Computed values

* ScIn2AlN4 (space group P-42m), Si substituting for Al, 1 in 4: DFT (PBE) unit cell dimension a 4.871 Å, c 4.761 Å, ⟨d<sub>NN</sub>⟩ (dopant site, 4-fold coordination) 1.799 Å, volumetric strain based on volume per atom -0.286 %
* K2MnV2O7 (space group P-421m), Ti substituting for V, 1 in 4: DFT (PBEsol) unit cell dimension a 8.587 Å, c 5.499 Å, ⟨d<sub>NN</sub>⟩ (dopant site, 4-fold coordination) 1.822 Å, volumetric strain based on volume per atom 0.881 %
* Pb2TiSnO6 (space group P4mm): DFT (PBE) unit cell dimension a 3.876 Å, c 9.797 Å
* Ga<sub>4</sub>In<sub>2</sub>S<sub>3</sub>Se<sub>3</sub> (space group #8), Si substituting for Ga (next to 1 In, 2 S and 1 Se), with 8.33% silicon: r2SCAN+D3(BJ) unit cell dimension a 19.51 Å, cell parameter along the b axis 3.767 Å, c 8.284 Å, ⟨d<sub>NN</sub>⟩ (dopant site, 4-fold coordination) 2.332 Å, volumetric strain based on volume per atom -0.211 %
* CuIrAl intermetallic (space group #47): DFT (PBEsol) unit cell dimension a 2.781 Å, cell parameter along the b axis 4.107 Å, c 4.218 Å
* PbAs2O6 (space group P-31m): DFT (PBE) unit cell dimension a 4.980 Å, c 5.558 Å, mass density 6.302 g cm⁻³, mean nearest-neighbour distance 1.954 Å, min. internuclear distance 1.876 Å; vs experiment: a = 4.87, c = 5.49 Å (PbSb2O6 type), density 6.42 g/cm³ (288 K, specific gravity 15/15 C, crystalline salt)
* CHf<sub>3</sub>N<sub>2</sub> (space group #164): DFT (PBEsol) unit cell dimension a 3.210 Å, c 7.824 Å
* alpha-Si3N4 (space group P31c), Ga substituting for Si (site 1 of 2), 1 in 12: DFT (PBEsol) unit cell dimension a 7.846 Å, c 5.652 Å, ⟨d<sub>NN</sub>⟩ (dopant site, 4-fold coordination) 1.879 Å, volumetric strain based on volume per atom 2.133 %
* VSe<sub>2</sub> (vanadium selenide) (space group #164), As substituting for Se, biaxial ε<sub>∥</sub> = +1.5% on (0001), doping level 1/16: PBE+D3(BJ) unit cell dimension a 3.342 Å, c 5.831 Å, ⟨d<sub>NN</sub>⟩ (dopant site, 3-fold coordination) 2.496 Å, volumetric strain based on volume per atom -1.420 %
* CNNb<sub>2</sub> (space group #166), Ti substituting for Nb, with 12.5% titanium: r2SCAN meta-GGA unit cell dimension a 3.134 Å, c 15.41 Å, ⟨d<sub>NN</sub>⟩ (dopant site, 6-fold coordination) 2.186 Å, volumetric strain based on volume per atom -1.380 %
* BaGe<sub>5</sub> (barium germanide) (space group #74): DFT (PBEsol) unit cell dimension a 4.859 Å, cell parameter along the b axis 8.266 Å, c 13.58 Å; vs experiment: a = 4.873, b = 8.342, c = 13.72 Å (293 K, diffraction, on the paper's own axes)
* Ge<sub>2</sub>N<sub>4</sub>Si (space group #6): DFT (PBE) unit cell dimension a 7.963 Å, cell parameter along the b axis 3.050 Å, c 7.973 Å, lattice parameter β (conventional cell) 119.8 °